DFT results

- Mg2CdZn3O6 (space group P3m1), +1.6% biaxial strain in the (10-10) plane, other dimensions held: hybrid DFT (HSE06) theoretical direct band gap 2.788 eV
- BeCdO2 (space group I-42d), uniaxial strain ∥ [100]: -2%: DFT (r2SCAN) E(ε) − E(0) 1.806 meV/atom, axial stress under uniaxial loading (tensile positive) -2.668 GPa
- MgRhNi2C (space group P4/mmm), on the lattice of MgCoNi2C: DFT-PBEsol D(E) averaged from about 0.2 eV below to about 0.2 eV above E_F 0.429 states/eV per atom, largest on-site spin moment 0.000 μ_B, directionally averaged bare plasma frequency 3.832 eV, intraband plasma energy for polarisation parallel to the basal plane 3.442 eV, Drude plasma frequency for light polarized along c 4.512 eV, ρ_0λ averaged over transport directions 14.26 10⁻¹⁶ Ω m²
- β-Ga2O3 (space group C2/m), -1.5% biaxial strain in the (001) plane: DFT-PBEsol cell volume per atom 10.4 A^3/atom [experimental value: unstrained Ga2O3 (C2/m): volume 10.44 Å³/atom (273 K, diffraction)]